GaInAsSb (space group #25), ε_biax = +1.5% in the (010) plane | r²SCAN | lattice parameter a 4.364 Å | unit-cell parameter b 4.303 Å | c 6.246 Å | D_calc 5.397 g/cm3 | ⟨d_NN⟩ 2.612 Å | shortest center-to-vertex distance in the In coordination polyhedron 2.665 Å
cubic antiperovskite AuCa3N | PBEsol | lattice parameter a 4.771 Å | D_calc 5.063 g/cm3 | ⟨d_NN⟩ 2.583 Å [observed: a = 4.822 Å (diffraction)]